DFT results

hybrid DFT (HSE06) predicts that Sc$_2$FeCuCo$_4$C$_2$ in I4/mmm (at 2 GPa) (remark: without LO-TO splitting) has a top zone-centre optical mode of 749 cm-1.
DFT (LDA) gives Nb3Al3Si2C4 in P-3m1 a D(E) averaged from about 0.4 eV below to about 0.4 eV above E$_F$ of 0.331 states/eV per atom.
SevenNet-0 (machine-learned potential) predicts that Sr$_4$ZnIn in P4/mmm (+2.4% uniaxial strain along [001], other dimensions held) has a softest optical mode frequency at q = 0 (negative if unstable) of 31.01 cm-1.
DFT (LDA) predicts that Te$_4$O$_4$SeS$_3$ in Cm has a direction-averaged hole mass m$_h$ (harmonic mean) of 0.751 mₑ.
LAK gives NaLi$_2$SeCl in I4mm a volume of 22.0 Å³/atom.
r2SCAN+D3(BJ) predicts that ZnHfO$_3$ in Pnma has a calculated E$_g$ of 3.61 eV.
WC predicts that SrAgBi in I4$_1$md has a volume of 30.4 Å³/atom. Measurements on SrAgBi (P63/mmc) find a volume of 29.10 Å³/atom (diffraction).
MACE-MPA-0 (machine-learned potential) predicts that Pt2Cl5F3 in Cm has a volume of 19.7 Å³/atom.
DFT (LDA) gives ZnCN$_2$ in R-3m a volume of 10.1 Å³/atom. When ZnCN2 (I-42d) is measured, the volume is 13.16 Å³/atom (293 K, diffraction).
SevenNet-0 (machine-learned potential) gives Ca3ZnAl3Sn2 in P-62m (remark: without LO-TO splitting) a top zone-centre optical mode of 258 cm-1.
r2SCAN+D3(BJ) predicts that ZrPtS$_3$Te in P3m1 (+1% biaxial strain in the (0001) plane) (remark: without LO-TO splitting) has a top zone-centre optical mode of 320 cm-1.
DFT-PBEsol gives Mg$_3$HfTi$_2$Zr$_3$Pd$_3$ in Cmm2 (remark: doubtful: it relaxed to a cell whose proportions differ from the given one's by over 8%) a bulk modulus of 94 GPa.
DFT-PBEsol predicts that YGaO3 in R-3c has an effective mass of electrons of 0.52 mₑ.
DFT (r2SCAN) gives IrSbTe in Pca2$_1$ a formation enthalpy of -0.48 eV atom⁻¹.
DFT-PBEsol predicts that Ta$_2$NbGa$_2$ in P4/mbm (on the lattice of Ta2NbSi2) has a D(E) averaged from about 0.2 eV below to about 0.2 eV above E$_F$ of 0.344 states/eV per atom.
DFT (LDA) predicts that Mg3ZnSe4 in Cm has a volume of 24.8 Å³/atom.
hybrid DFT (HSE06) predicts that Zr$_2$RuN$_3$ in P-3m1 has a D(E) averaged from about 0.2 eV below to about 0.2 eV above E$_F$ of 0.291 states/eV per atom.
WC predicts that ZrNbSi2As2 in P4mm has a D(E) averaged from about 0.2 eV below to about 0.2 eV above E$_F$ of 0.272 states/eV per atom.
hybrid DFT (HSE06) predicts that Ta$_4$Ti$_2$C$_3$ in P31m has a softest optical mode frequency at q = 0 (negative if unstable) of 137.5 cm-1.
DFT (r2SCAN) predicts that VMoP2 in Pmc21 has a volume of 13.9 Å³/atom.
r2SCAN+D3(BJ) predicts that NaSbS$_3$ in Cmc2$_1$ (remark: doubtful: it relaxed to a cell whose proportions differ from the given one's by over 8%) has a formation enthalpy of -0.51 eV atom⁻¹.
r2SCAN+rVV10 predicts that VAu in P4/nmm (on the lattice of TiAu) has a net magnetic moment μ of 0.52 μB/atom.
optB86b-vdW predicts that V$_4$MoW$_3$ in Fmmm (remark: doubtful: it includes the strain energy of another functional's geometry) has a formation enthalpy of -0.07 eV atom⁻¹.
hybrid DFT (HSE06) gives Zn$_3$SSe$_2$ in I-4m2 a volume of 22.1 Å³/atom.
SOGGA11 gives W$_2$SiP in P4mm a D(E) averaged from about 0.2 eV below to about 0.2 eV above E$_F$ of 0.290 states/eV per atom and an average Fermi velocity of 5.854 10⁵ m/s.
hybrid DFT (HSE06) gives La$_2$Ag$_4$ZnIn$_3$ in Amm2 (remark: doubtful) a D(E) averaged from about 0.2 eV below to about 0.2 eV above E$_F$ of 0.479 states/eV per atom.
PET-MAD-S 1.6 (machine-learned potential) predicts that MoSiGe in P3$_2$12 (+1.5% biaxial strain in the (0001) plane, other dimensions held) has a softest optical mode frequency at q = 0 (negative if unstable) of 141.9 cm-1.
DFT (LDA) gives PtTe in P63/mmc a volume of 20.9 Å³/atom. Experiment gives it a volume of 19.93 Å³/atom (diffraction).
MS0 predicts that NaLiSn$_2$Cl$_6$ in R3 has a direction-averaged hole mass m$_h$ (harmonic mean) of 1.950 mₑ.
DFT (r2SCAN) predicts that Zr$_2$WN$_3$ in P-3m1 has a formation enthalpy of -1.24 eV atom⁻¹.
DFT-PBEsol gives BaPd$_5$ in P6/mmm (remark: without LO-TO splitting) a top zone-centre optical mode of 233 cm-1.
r2SCAN+D3(BJ) predicts that CdI2-type HfSe$_2$ has a lattice thermal conductivity at 300 K, averaged over x, y and z of 8.811 W/(m K), a κ$_L$ (⊥ c, 300 K) of 12.14 W/(m K) and an orientation-averaged phonon thermal conductivity at 300 K for isotopically pure material of 8.908 W/(m K).